Simulation summary

* Mg4Se3Te [Cm, No. 8]: DFT-PBEsol volume 27.8 Å³/atom
* Zn6AgPt [P-6m2, No. 187]: MS0 volume 14.1 Å³/atom
* AlKS2 [I-4m2, No. 119]: revTPSS volume 22.8 Å³/atom
* TaCr2 [Fd-3m], +2.25% biaxial strain in the (111) plane: DFT-PBEsol volume 13.7 Å³/atom [experiment: unstrained TaCr2 (P63/mmc): volume = 14.11 Å³/atom (diffraction)]
* BiCaS2Br [C2/m, No. 12], (010) in-plane biaxial strain of +2%: WC volume 27.3 Å³/atom
* Ru2MoW3 [Cmmm, No. 65]: BEEF-vdW volume 15.5 Å³/atom
* SnKFI2 [P21/m, No. 11], (001) in-plane biaxial strain of -3%: rVV10 volume 31.4 Å³/atom
* Cd5ZnSe3STe2 [Cm]: hybrid DFT (HSE06) volume 29.4 Å³/atom
* GeSi8C [R3m, No. 160]: GFN1-xTB (tight binding) volume 20.0 Å³/atom
* Cu2Si [Fm-3m, No. 225]: DFT (r2SCAN) volume 13.7 Å³/atom
* Zn3CdSe3Te [Cm, No. 8], -1.5% axial strain in the [001] direction: DFT-PBEsol volume 24.9 Å³/atom
* rock-salt ScSe [Fm-3m, No. 225], (110) in-plane biaxial strain of -0.75%: SevenNet-l3i5 (machine-learned potential) volume 20.4 Å³/atom [experiment: unstrained ScSe (Fm-3m): volume = 20.09 Å³/atom (diffraction)]
* Zr2N2Se [P63/mmc, No. 194]: DFT (r2SCAN) volume 15.3 Å³/atom
* cinnabar (HgS) [P3221, No. 154]: r2SCAN+D3(BJ) volume 24.1 Å³/atom [experiment: volume = 23.55 Å³/atom (diffraction)]
* 1T-HfTe2, pressure: 0.5 GPa: rVV10 volume 31.0 Å³/atom
* InAlPSb [Pmm2], at 1 GPa: PET-MAD-S 1.6 (machine-learned potential) volume 26.8 Å³/atom